DFT results

Formula  Symmetry  Case  Method  Remark  Result  measured
trigonal LiNaOS  #156  -  r²SCAN  -  hole effective mass (harmonic mean over directions) 1.211 m₀  -
cubic Ni2PdSn  #225  -  PBEsol  -  cell volume per atom 13.6 Å3/atom  -
tetragonal NiW  #123  +1.6% biaxial strain in the (001) plane  r²SCAN  -  cell volume per atom 13.3 Å3/atom  -
trigonal GeSi2  #156  -  PBEsol  -  cell volume per atom 20.8 Å3/atom  -
InFe3O6  R3  -  revPBE  -  net magnetization 0.50 μ_B/atom  -
hexagonal Cl2N2NbSc  #187  -  rev-vdW-DF2  without LO-TO splitting  highest phonon wavenumber at q = 0 (without LO–TO splitting) 686 cm⁻¹  -
tetragonal CaO6SnTi2  #123  on the lattice of PbTi2SnO6  PBEsol  -  mean nearest-neighbor separation 2.116 Å; mean Ca-site bond distance (CN = 12) 2.750 Å  -
orthorhombic ScSi2Yb  #38  +1.5% biaxial strain in the (100) plane  PBE  doubtful  density of states N(E) averaged over approximately EF ± 0.2 eV 0.583 states/eV per atom; mean Fermi speed 3.460 10⁵ m/s; energy relative to the unstrained structure 4.281 meV per atom  -
alpha-quartz germanium oxide  -  -  PBEsol  doubtful  hole effective mass (harmonic mean over directions) 5.215 m₀  -
hexagonal MoPt  #187  on the lattice of MoRu  PBE  -  density of states N(E) averaged over approximately EF ± 0.2 eV 0.738 states/eV per atom; mean Fermi speed 5.806 10⁵ m/s  -
orthorhombic silicon(IV) selenide  -  +1.5% biaxial strain in the (001) plane, other dimensions held  rev-vdW-DF2  without LO-TO splitting  highest phonon wavenumber at q = 0 (without LO–TO splitting) 485 cm⁻¹  unstrained SiSe2 (bulk chain structure of edge-sharing tetrahedra, Ibam): highest zone-centre phonon 515 cm⁻¹ (Raman)
In3AlSb2P2  Amm2  -  PET-OMat-S+D3(BJ) (machine-learned potential)  -  lowest zone-center optical phonon frequency (negative if imaginary) 34.34 cm⁻¹  -